Compound & Symmetry & System & experiment & Functional & Remark & Result \\
\hline
LaOBiS$_2$ & - & 2D sheet, both in-plane lattice constants changed by -0.8% & - & PBE & - & VBM depth below vacuum 5.23 eV \\
MgAu$_2$Al & P6$_3$/mmc, #194 & uniaxial [0001] strain of -1% & - & PBE & doubtful & E(ε) − E(0) 0.876 meV/atom \\
MnFeGaAs & P2$_1$, #4 & +1.5% isotropic strain within the (010) plane & - & PBEsol & - & first-shell As bond distance (max.) 3.025 Å; out-of-plane strain ε$_⊥$ for the (010) orientation -1.157 % \\
LiNiOS & P3m1, #156 & - & - & PBEsol & - & cell volume per atom 11.1 Å³/atom \\
H$_2$O & P4$_2$nm, #102 & - & H2O (R-3): volume 8.45 Å³/atom (diffraction) & r²SCAN+D3(BJ) & - & cell volume per atom 5.9 Å³/atom \\
L12 ZrRh3 & Pm-3m & - & - & PBEsol & - & ΔE$_f$ -0.70 eV/atom \\
MgZn3S4 & Pm & -1.2% uniaxial strain along [010] & Zn0.75Mg0.25S (alloy, P63mc): band gap 3.95 eV (film, 300 K, optical transmission) & HSE06@PBE & - & theoretical VBM–CBM gap 3.56 eV \\
GaAl$_3$N$_4$ & Cm, #8 & -0.75% isotropic strain within the (001) plane & Al0.75Ga0.25N (alloy, wurtzite, P63mc): band gap 5.25 eV (film, 300 K, deep-UV photoluminescence) & GLLB-SC & - & theoretical smallest valence-to-conduction band gap at the same k-point 5.525 eV \\
TaNbN$_2$ & C2, #5 & - & - & r²SCAN+rVV10 & - & density of states within about 0.4 eV of the Fermi energy 0.115 states/eV per atom \\
cubic PbTiO3 & Pm-3m & started as Pm-3m & PbTiO3 (P4mm): volume 12.66 Å³/atom (90 K, diffraction) & PBE & - & cell volume per atom 12.5 Å³/atom \\
CaIn2Si2 & P4mm & +1.5% uniaxial strain along [001] & - & PBE+D3(BJ) & doubtful & density of states within about 0.2 eV of the Fermi energy 0.165 states/eV per atom \\
Cu2CoAl & P3m1 & on the lattice of Ir2CoAl & - & revTPSS & - & density of states within about 0.2 eV of the Fermi energy 0.516 states/eV per atom; mean Fermi velocity ⟨v$_F$⟩ 4.273 10⁵ m/s; spin polarization ratio near the Fermi energy -18.48 % \\
TiTaCSi & R3m, #160 & - & - & revTPSS & - & cell volume per atom 13.3 Å³/atom \\
Sr2ZrTiO6 & Amm2 & - & - & PBEsol & without LO-TO splitting & highest-frequency Γ mode without LO–TO splitting 769 cm^-1 \\
SnO & - & 2D sheet & - & PBE+D3 & - & VBM depth below vacuum 5.35 eV \\
ZrTiN2 & P4/mmm & - & - & r²SCAN & - & elastic Debye temperature θ$_D$ 774.7 K \\